PBEsol run on RbNaMg2F6 [I4mm] finished: calculated electronic band gap = 6.39 eV
r2SCAN run on Ti5C2N3 [R-3m] finished: calculated electronic band gap = 0.00 eV
HSE06 run on WOBr3 [P-1] finished: calculated electronic band gap = 1.02 eV
HSE06 run on RbLi3Cl4 [Pmmm] finished: calculated electronic band gap = 6.40 eV
HSE06 run on Ti3O2S4 [C2/m] finished: calculated electronic band gap = 1.09 eV
r2SCAN+rVV10 run on ZrBa2N2Cl2 [I4/mmm] finished: calculated electronic band gap = 1.21 eV
HSE06 run on LiTa(BO3)2 [R-3] finished: calculated electronic band gap = 5.75 eV
r2SCAN+rVV10 run on Cs2SeBr2Cl4 [I4/mmm] finished: calculated electronic band gap = 2.23 eV
HSE06 run on BeMoO4 [I-4] finished: calculated electronic band gap = 5.55 eV
HSE06 run on K3B6O10Cl [R3m] finished: calculated electronic band gap = 6.93 eV
GW (G0W0 from r2SCAN) run on AcLaO2Te [Cmcm], start: r²SCAN finished: calculated electronic band gap = 3.62 eV
HSE06 run on Cs2O2 [Immm] finished: calculated electronic band gap = 3.04 eV
GW (G0W0 from r2SCAN) run on RbBaCO3F [Imm2] finished: calculated electronic band gap = 7.37 eV
r2SCAN+rVV10 run on GeOSe [Cmc21] finished: calculated electronic band gap = 2.38 eV
r2SCAN run on AgHgGaSe3 [C2221] finished: calculated electronic band gap = 1.02 eV
HSE06 run on GaY2TlS4 [R-3m] finished: calculated electronic band gap = 1.78 eV
HSE06 run on Ba2Na2O [Ibam] finished: calculated electronic band gap = 0.00 eV
r2SCAN run on PdKH2 [P4/mmm] finished: calculated electronic band gap = 0.00 eV
HSE06 run on α-AlAsO4 finished: calculated electronic band gap = 6.28 eV
r2SCAN+rVV10 run on BaAu2S8O28 [P-1] finished: calculated electronic band gap = 2.38 eV
HSE06 run on Bi2PbPo2Te2 [R-3m] finished: calculated electronic band gap = 0.60 eV
HSE06 run on rock-salt BaTe [Fm-3m] finished: calculated electronic band gap = 2.30 eV
G0W0 with spin-orbit coupling run on BiAlK2H2 [Imm2] finished: calculated electronic band gap = 2.04 eV
HSE06 run on W2ScCsO8 [P-3m1] finished: calculated electronic band gap = 5.78 eV
r2SCAN+rVV10 run on Zn2BO4H [P21] finished: calculated electronic band gap = 3.54 eV; vs measured: band gap 5.33 eV (powder, 295 K, diffuse reflectance)
HSE06 run on KSbCl6 [C2/c] finished: calculated electronic band gap = 3.40 eV
HSE06 run on SnMn2S4 [Cmmm] finished: calculated electronic band gap = 1.44 eV
HSE06 run on Al2Ga2InSb5 [R3m] finished: calculated electronic band gap = 0.61 eV
HSE06 run on AgBaTeBr [P4/nmm] finished: calculated electronic band gap = 1.61 eV
DD-r2SCANH with spin-orbit coupling run on Zn3Rb2SiP4 [C222] finished: calculated electronic band gap = 1.66 eV
HSE06 run on LaNaO2 [I41/amd] finished: calculated electronic band gap = 4.63 eV
HSE06 run on CaPb4P3O13H [P63] finished: calculated electronic band gap = 5.21 eV